Calculated properties

SevenNet-l3i5 (machine-learned potential) run on CdSnHg2Te2S2 in P4/mmm finished: atomic volume = 26.5 A^3/atom
r2SCAN run on AuAg3Cu8Sn4 in Cm finished: a = 11.36 Å, b = 8.874 Å, c = 5.681 Å
PBE0@PBE run on LaTaN2O in Fmmm finished: theoretical bandgap = 2.49 eV [measured: LaTaN2O (C2/m): band gap = 1.99 eV (powder, diffuse reflectance)]
PBE run on MnAl2Te4 in I-42m, Ge substituting for Al, 1 in 8 finished: a = 6.007 Å, c = 12.54 Å, average bond length at the dopant site (4 nearest neighbors) = 2.771 Å, per-atom volume change ΔV/V_0 = 0.472 %